Computed values

Within r²SCAN, cubic InSn in Pm-3m, #221 is found to have a ΔHf of 0.14 eV/atom.
Ti3SiO8 in R-3 was studied in GGA-PBE, where its ΔHf equals -2.68 eV/atom.
Within PET-OMAD-S (machine-learned potential), trigonal Mo2SSeTe2 in P3m1, #156 (remark: doubtful: it includes the strain energy of another functional's geometry) is found to have a ΔHf of -0.50 eV/atom.
ThIr2 in Fd-3m was studied in r²SCAN, where its ΔHf equals -0.87 eV/atom. In experiments on ThIr2 (Fd-3m), the formation enthalpy is -234 kJ/mol (high-temperature direct synthesis calorimetry).
Within r²SCAN+rVV10, NaCl-type ClRb is found to have a ΔHf of -2.26 eV/atom. Experiment gives it a formation enthalpy of -435.4 kJ/mol, or -2.256 eV/atom (B1, 298.15 K).
Within r²SCAN+SOC, tetragonal CuGa8Sc2 in P4/mmm, #123 (remark: doubtful: it includes the strain energy of another functional's geometry) is found to have a ΔHf of -0.39 eV/atom.
rhombohedral Al5As5B2P2 in R3m, #160 was studied in PBE+D3, where its ΔHf equals -0.25 eV/atom.
rhombohedral CNRuTi in R3m, #160 was studied in LDA, where its ΔHf equals -0.74 eV/atom.
Within PET-OMat-S (machine-learned potential), monoclinic Mo2S2SeTe in Pm, #6 (remark: doubtful: it includes the strain energy of another functional's geometry) is found to have a ΔHf of -0.64 eV/atom.
Within GGA-PBEsol, trigonal Ag5CuSn6 in P-3m1, #164 is found to have a ΔHf of -0.02 eV/atom.
rhombohedral IrLi2O6Re in R-3, #148 was studied in revTPSS (remark: doubtful: it includes the strain energy of another functional's geometry), where its ΔHf equals -1.42 eV/atom.
monoclinic CHf4N3 in C2/m, #12 (C2/m chemical order, 42% hetero-pairs) was studied in SCAN (remark: doubtful: it includes the strain energy of another functional's geometry), where its ΔHf equals -1.80 eV/atom.
Within PBE+D3, hexagonal BrCl2Cs3 in P-6m2, #187 (remark: doubtful: it includes the strain energy of another functional's geometry) is found to have a ΔHf of -2.07 eV/atom.
Within PET-OMAD-S (machine-learned potential), orthorhombic GeSc2SeTe3 in Imm2, #44 is found to have a ΔHf of -0.90 eV/atom.
trigonal CHfN2Nb2 in P3m1, #156 was studied in SevenNet-0 (machine-learned potential), where its ΔHf equals -1.05 eV/atom.
Within PET-OMat-S (machine-learned potential), rhombohedral Mo3Nb2W2 in R3m, #160 is found to have a ΔHf of 0.34 eV/atom.
Within r²SCAN, orthorhombic MnNi2Pd2Pt3 in Cmmm, #65 (remark: doubtful: it includes the strain energy of another functional's geometry) is found to have a ΔHf of -0.19 eV/atom.
Within LDA, TaNbN2 in P-62m (remark: doubtful: it includes the strain energy of another functional's geometry) is found to have a ΔHf of -1.56 eV/atom.
Within r²SCAN, tetragonal FO2Ta in P4/mmm, #123 is found to have a ΔHf of -3.14 eV/atom.
B2 TiCu in Pm-3m was studied in GGA-PBE (remark: doubtful: it includes the strain energy of another functional's geometry), where its ΔHf equals -0.03 eV/atom. As measured, TiCu (P4/nmm) has a formation enthalpy of -19.2 kJ/mol (powder, high-temperature calorimetry).
Within LDA, monoclinic Na4O3Pb in Cc, #9 is found to have a ΔHf of -1.41 eV/atom.
orthorhombic HfO6Pb2Ti in Amm2, #38 was studied in TPSS (remark: doubtful: it includes the strain energy of another functional's geometry), where its ΔHf equals -2.50 eV/atom.
Within PET-MAD-S 1.6 (machine-learned potential), orthorhombic B3In5N8 in Cmm2, #35 is found to have a ΔHf of -0.05 eV/atom.
Within r²SCAN+rVV10, tetragonal AlLaNbO6Pb in P4/nmm, #129 is found to have a ΔHf of -2.89 eV/atom.
cubic Fe3Ni8Si5 in Pm-3m, #221 was studied in GGA-PBE, where its ΔHf equals -0.31 eV/atom.
EuPb3 in P4/mmm was studied in r²SCAN, where its ΔHf equals -0.51 eV/atom. In experiments on EuPb3 (AuCu3 type, Pm-3m), the formation enthalpy is -41.94 kcal/mol (298 K, DTA).
KScZr2O6 in I-42m was studied in GGA-PBE, where its ΔHf equals -3.03 eV/atom.
ZrGe3O8 in Pm was studied in rSCAN (remark: doubtful: it includes the strain energy of another functional's geometry), where its ΔHf equals -2.17 eV/atom.
Within LDA, In3GaAlN5 in R3m is found to have a ΔHf of -0.67 eV/atom.
trigonal AlInN2 in P3m1, #156 was studied in GGA-PBE, where its ΔHf equals -0.53 eV/atom.
monoclinic CdHg2Se8Zn5 in Pm, #6 was studied in LDA, where its ΔHf equals -0.50 eV/atom.
Within PET-OMAD-S (machine-learned potential), orthorhombic Al3W2 in Fmmm, #69 is found to have a ΔHf of 0.04 eV/atom.